At the DFT-HSE06 level, the (100) surface of BaSe₂S (space group P4̄2₁m) (10.6 Å thick film) shows an electron affinity (EA) of 3.55 eV.
At the r2SCAN+rVV10 level, vanadium at the niobium position (site 2 of 5) in Nb₁₄MoIn (space group P4/mmm) (1 out of 28) shows a mean density of states in a window of roughly ±0.4 eV centred on E_F of 1.048 states/eV per atom.
Experiment gives undoped SrTiO3 (Pm-3m) a band gap of 3.2 eV (298 K). According to DFT-HSE06, neutral Ti(Sr) in cubic SrTiO₃ (space group Pm3̄m) (calculated in a cell of 40 atoms) (remark: doubtful: the cell's symmetry or starting geometry may have kept it from a lower structure) has a calculated largest energy gap near the Fermi level of 1.684 eV, a calculated highest occupied to lowest unoccupied eigenvalue gap of 1.471 eV, a net magnetic moment of the simulation cell (spin only) of 2 Bohr magnetons and a maximum site-projected spin moment of 1.703 Bohr magnetons.
According to DFT-PBEsol, the (112̄0) surface of LuTlS₂ (space group R3̄m) (3.9 Å thick film) has a specific surface energy of 0.54 J m-2.
At the SevenNet-l3i5 (machine-learned potential) level, the (010) surface of RbGaP (space group C2/m) (5.9 Å film) shows a specific surface energy of 0.24 J m-2.
Experiment gives ZrO2 (P21/c) a band gap of 5.5 eV. According to DFT (LDA), monoclinic ZrO2 (space group P21/c) has a calculated largest energy gap near the Fermi level of 3.550 eV and a calculated highest occupied to lowest unoccupied eigenvalue gap of 3.550 eV.
According to DFT-r2SCAN, Cd(In) (4-fold site) in Au₂CuIn₂Sn (space group P4̄m2) (1 out of 8) has a mean density of states in a window of roughly ±0.4 eV centred on E_F of 0.353 states/eV per atom.
According to AM05, BaLa₂Co (space group P3̄m1) has a mean density of states in a window of roughly ±0.4 eV centred on E_F of 1.021 states/eV per atom.